Computed values

Q: What does PBEsol+DMFT give for B incorporated on the N sublattice (site 1 of 2) in hexagonal Cr2N (11.1% B substitution)?
A: The max. long-lived d moment (PM state) is 0.580 μ_B and the largest equal-time local magnetic moment of any d shell is 2.066 μ_B.

Task: estimate the PBEsol result for W incorporated on the Al sublattice (15-fold site) in Fe3Al2Si3 in P-1 (1-in-8 replacement).
Answer: total magnetic moment per cell 1 μ_B and largest local spin magnetic moment μ_spin 0.218 μ_B

Task: estimate the PBEsol+DMFT result for a neutral C interstitial defect in Ir5Co4 in I4/mmm (27-atom host supercell) (remark: not the ground state).
Answer: max. long-lived d moment (PM state) 0.573 μ_B and largest equal-time local magnetic moment of any d shell 1.591 μ_B

Task: estimate the HSE06 result for LaAgZn2 in Fm-3m (remark: doubtful: it includes the strain energy of another functional's geometry).
Answer: formation enthalpy -0.29 eV/atom

Q: What does rev-vdW-DF2 give for HgSe in C2?
A: The average volume per atom is 26.5 Å^3/atom.
Experimentally, HgSe (F-43m) has a volume of 28.15 Å³/atom (diffraction).

Task: estimate the HSE06 result for a (10-10) film of Y6MnSn2 (about 14 Å thick (on the ordered crystal's own axes), with Ge for the outermost Sn).
Answer: net magnetic moment μ 0.01 μ_B/atom

Q: What does PBEsol give for GeO2 in Cc?
A: The average volume per atom is 16.2 Å^3/atom.
Measurements on GeO2 (P42/mnm) find a volume of 9.22 Å³/atom (diffraction).

Q: What does AK13 give for In2AlGa2As4Bi in C222_1?
A: The directionally averaged hole effective mass (harmonic mean) is 0.097 m_0.